First-principles data

TaNb3O8F4 [Pmm2, no. 25] by r2SCAN → V/N 15.2 Å^3/atom
BaPdAg2 [R-3m, no. 166] by PET-MAD-S 1.6 (machine-learned potential) → V/N 25.7 Å^3/atom
ScAgSe2 [P-3m1, no. 164] by PBEsol → V/N 20.8 Å^3/atom
Ag4Ga4Se3S5 [P1, no. 1] by SevenNet-0 (machine-learned potential) → V/N 23.5 Å^3/atom
Mg2Pt3Si [R-3m, no. 166] by PET-OMAD-S (machine-learned potential) → V/N 15.9 Å^3/atom
Sr2SnTiO6 [Fm-3m] by PBEsol → V/N 12.6 Å^3/atom
Ca4AgAu3Pb8 [I-42m, no. 121] by PET-OMat-S (machine-learned potential) (remark: doubtful: it relaxed to a cell whose proportions differ from the given one's by over 8%) → V/N 27.3 Å^3/atom
Ba4TeSeH4 [Cmmm] by PET-MAD-S 1.6+D3(BJ) (machine-learned potential) → V/N 25.1 Å^3/atom
Ba2SnAl [Cm] by r2SCAN → V/N 43.8 Å^3/atom
Fe8Co4SiGe3 [P-43m, no. 215] by PBEsol → V/N 11.0 Å^3/atom
Ag2Se [Pnma, no. 62] by PBEsol → V/N 19.4 Å^3/atom [lab value: Ag2Se (P212121): volume = 19.86 Å³/atom (290 K, diffraction)]
V6MoWMn8 [Fmmm] by PBEsol → V/N 11.9 Å^3/atom
Ta2NbSiC4 [P3m1] by r2SCAN → V/N 13.2 Å^3/atom
Ta3Mo3Si8 [Amm2, no. 38] by MACE-MPA-0 (machine-learned potential) → V/N 14.4 Å^3/atom
Ga2NP [P1, no. 1] by r2SCAN → V/N 15.4 Å^3/atom
rhombohedral perovskite LaGaO3 by HSE06 → V/N 11.7 Å^3/atom [lab value: volume = 11.91 Å³/atom (diffraction)]
In4GaTe4Se [Imm2, no. 44] by PBEsol → V/N 27.4 Å^3/atom
Cu2ZnZrSe4 [I-42m, no. 121] by PBEsol → V/N 22.6 Å^3/atom
Ba3Ga2Ge2 [Immm, no. 71] by r2SCAN → V/N 31.2 Å^3/atom
orthorhombic V2O5 [Pmmn, no. 59] by r2SCAN+D3(BJ)-ATM → V/N 12.5 Å^3/atom [lab value: volume = 12.65 Å³/atom (diffraction)]
HfTe3 [P2_1/m, no. 11] by r2SCAN+D3(BJ) → V/N 29.0 Å^3/atom
Bi6Se2S4Te3 [Cm, no. 8] by HSE06+D3 → V/N 29.8 Å^3/atom
Rh7Si [Pmm2, no. 25] by PBEsol → V/N 13.5 Å^3/atom
Hg2NCl [P6_3/mmc, no. 194] by HSE06 → V/N 26.6 Å^3/atom